DFT results

Calculations on PdSiS3 in Pmma with HSE06 yield a net magnetization of 0.0 μB per atom.
Calculations on ordered Hf0.75Ti0.25O2 in P2 with r2SCAN yield a ΔHf of -3.6 eV atom⁻¹.
With PBEsol, we obtain for Ti4CdInC2 in P-6m2 a net magnetization of 0.0 μB per atom.
With r2SCAN, we obtain for Ca2ZnGa3 in P6/mmm a density ρ of 4.58 g/cm³, a formation energy ΔEcp relative to the most competing phases of 21 meV/atom, an atomization energy per atom of 2.88 eV atom⁻¹ and a Fermi-level density of states of 0.31 per eV per atom.
With r2SCAN, we obtain for AlRhO3 in P63/mmc (temperature: 300, grain: 20) a fractional four-phonon contribution to the inverse lifetime of heat-carrying phonons at 300 K from Boltzmann transport theory at the r2SCAN level of 2 % and a mean free path above which phonons carry half of the heat at 300 K (Boltzmann transport, r²SCAN) of 118.3 nm.
With r2SCAN, we obtain for TbNi2Si6 in Cmcm a ΔHf of -0.4 eV atom⁻¹.
With r2SCAN, we obtain for K3Sc2V3O12 in C2/c a density ρ of 3.19 g/cm³, a formation energy ΔEcp relative to the most competing phases of -1 meV/atom and an atomization energy per atom of 5.81 eV atom⁻¹.
Calculations on NaBa(N3)2F in I4/mcm with r2SCAN+rVV10 yield a ΔHf of -0.8 eV atom⁻¹.
Calculations on Ca2ZnMoN4 in I-4 with r2SCAN yield a volume of 15 Å3/atom.
Calculations on Rb2Na2BaP2 in P21/m with HSE06 yield a calculated Eg (direct) of 1.47 eV.
Measurements on Cs3Sb2Cl9 (P-3m1) find an optical gap of 2.86 eV (295 K, UV-vis absorption). Calculations on alpha-Cs3Sb2Cl9 in P-3m1 with HSE06 yield a calculated band gap of 2.9 eV.
Calculations on C15 HoAl2 with r2SCAN yield a volume of 20 Å3/atom.